DFT results

At the DFT-r2SCAN level, defect chalcopyrite mercury indium selenide (remark: doubtful: it includes the strain energy of another functional's geometry) shows a ΔEf of -0.60 eV/atom.
At the PET-OMat-S (machine-learned potential) level, MoNiAl intermetallic (space group Imma, orthorhombic) shows a K0 of 204 GPa.
At the DFT-HSE06 level, CaBeSe2 (space group Cm) shows a computed direct band gap of 2.838 eV.
According to SevenNet-0 (machine-learned potential), hcp Al (space group P63/mmc) has a lowest optical-branch frequency at the BZ center (negative for an imaginary mode) of 123.1 cm-1.
At the PET-MAD-S 1.6 (machine-learned potential) level, MgTiF6 (magnesium hexafluorotitanate) (space group Fm-3m, cubic) shows a G_Hill of 43.67 GPa, a VRH Young's modulus of 111.1 GPa, an elastic stiffness constant C11 of 207.6 GPa, an elastic stiffness constant C12 of 17.89 GPa, an elastic stiffness constant C44 of 24.43 GPa and a Poisson's ratio (Hill) of 0.272.
At the DFT-PBEsol level, the cesium thorium tin sulfide Cs2ThSnS4 (space group P2/m, monoclinic) shows a computed direct band gap of 1.551 eV.
At the PET-OMAD-S (machine-learned potential) level, Rh (rhodium metal) shows a G_Hill of 177.8 GPa, a VRH Young's modulus of 438.9 GPa, an elastic stiffness constant C11 of 472.7 GPa, an elastic stiffness constant C12 of 176.0 GPa, an elastic stiffness constant C44 of 200.7 GPa and a highest zone-center phonon frequency of the computed cell of 225.4 cm-1. In experiments on it, the shear modulus is 153 GPa, the Young's modulus is 378 GPa, the C11 is 412.6 GPa (single crystal, 300 K), the C12 is 194 GPa (fcc, 300 K) and the C44 is 184.1 GPa (single crystal, 300 K).
At the rMS-RPBEl level, In3Al3P2As4 (space group P3m1, trigonal) shows a ΔEf of -0.37 eV/atom.
At the DFT-HSE06 level, ordered YTiSi0.75Ge0.25 (space group I4mm, tetragonal) shows a DOS near EF (about ±0.4 eV) of 0.687 states/eV per atom.
According to BEEF-vdW, the lead cadmium tin telluride PbCdSn2Te4 (space group P2/m, monoclinic) (under uniaxial strain of -2.4% in the [001] direction, other dimensions fixed) (remark: without LO-TO splitting) has a highest Γ-point phonon frequency of 113 cm-1.
At the r2SCAN-L level, AgZnGaAl2 (space group I4mm) shows a DOS near EF (about ±0.2 eV) of 0.251 states/eV per atom.
According to PET-MAD-S 1.6 (machine-learned potential), Na3TaSe2Po2 (space group Fmm2, orthorhombic) has a G_Hill of 8.42 GPa, a VRH Young's modulus of 22.06 GPa, a Poisson's ratio (Hill) of 0.310, a longitudinal sound velocity vl (polycrystalline) of 2.325 km s⁻¹, a shear sound speed (polycrystalline) of 1.221 km s⁻¹ and a Debye temperature (elastic) of 130.3 K.